Computed values

C13H18ClNO (P-1) was studied in r²SCAN+rVV10, where its V/N equals 8.7 Å^3/atom.
Within r2SCAN meta-GGA, SrNi2Sn (R-3m) is found to have a V/N of 21.6 Å^3/atom.
Sn3Zn2O8 (C2/m) was studied in r2SCAN meta-GGA, where its V/N equals 12.4 Å^3/atom.
Within r2SCAN meta-GGA, Nb8Al (Fmmm) is found to have a V/N of 17.8 Å^3/atom.
Within r2SCAN meta-GGA, CoTaSi (Pnma) is found to have a V/N of 13.0 Å^3/atom.
Within r2SCAN meta-GGA, CuAgSO4 (I-4) is found to have a V/N of 13.3 Å^3/atom.
Within r2SCAN meta-GGA, NdHg (Pm-3m) is found to have a V/N of 27.7 Å^3/atom. Experiment gives NdHg (Pm-3m) a volume of 26.98 Å³/atom (diffraction).
C10H21NO3 (P21) was studied in r²SCAN+rVV10, where its V/N equals 7.4 Å^3/atom.